Computed values

In the lab, Al4C3 (R-3m) shows a formation enthalpy of -223.4 kJ/mol (powder, 298.15 K, oxygen bomb combustion calorimetry). PET-OMAD-S (machine-learned potential) predicts that rhombohedral aluminum carbide [R-3m] has a formation enthalpy of -0.10 eV per atom.